Calculated properties

| Formula | Space group | Theory | Cell volume per atom [Å³/atom] | observed |
|---|---|---|---|---|
| RbPa2S5 | Immm | r2SCAN+rVV10 | 25.3 | - |
| ScNiAs | F-43m, #216 | r²SCAN | 16.2 | - |
| cesium trifluoromethoxide (CsCOF3) | P21/c, #14 | r²SCAN | 18.2 | - |
| BaNp4O12 | C2/m, #12 | r²SCAN | 17.6 | - |
| C11H18N2Sn | P-1, #2 | r2SCAN+rVV10 | 8.8 | - |
| La2Rh3Al9 | C2/c, #15 | r²SCAN | 17.5 | - |
| Pt3Cu12Au | P4/mmm, #123 | r²SCAN | 12.6 | - |
| LaRu3B2 | P6/mmm, #191 | r²SCAN | 13.6 | volume = 13.63 Å³/atom (diffraction) |
| Sr3Ca5Mn5Ti3O24 | P1 | r2SCAN+U | 10.9 | - |
| La5GeBi2 | Pbam, #55 | r2SCAN+rVV10 | 33.0 | - |
| CaRhGe | P4/nmm | r²SCAN | 20.2 | - |
| Sc5Sn3Si | P63/mcm, #193 | r²SCAN | 21.9 | - |
| Sr5Mg | P4/mmm, #123 | r²SCAN | 50.2 | - |
| Rb2PaI2Br4 | I4/mmm, #139 | r2SCAN+rVV10 | 39.2 | - |
| TiTa3Cr8 | R3m | r²SCAN | 13.5 | - |
| NaAg2SeCl8 | P2/m | r2SCAN+rVV10 | 24.1 | - |
| Y6RhS5 | C2/m, #12 | r²SCAN | 21.7 | - |
| Rb2InNpCl6 | P21/c, #14 | r2SCAN+U | 34.6 | - |
| VSbF5 | C2/c, #15 | r2SCAN+U | 15.2 | - |
| La6RuTe5 | C2/m, #12 | r2SCAN+rVV10 | 33.4 | - |
| C6H10BaNiO11 | Cc | r2SCAN+U+rVV10 | 10.1 | volume = 10.39 Å³/atom (294 K, diffraction) |
| Sr2TlN | Cmcm, #63 | r2SCAN+rVV10 | 25.7 | - |
| WPd5Pt6 | Immm, #71 | r²SCAN | 15.1 | - |
| Li2RuBr6 | P-31m, #162 | r2SCAN+rVV10 | 24.9 | - |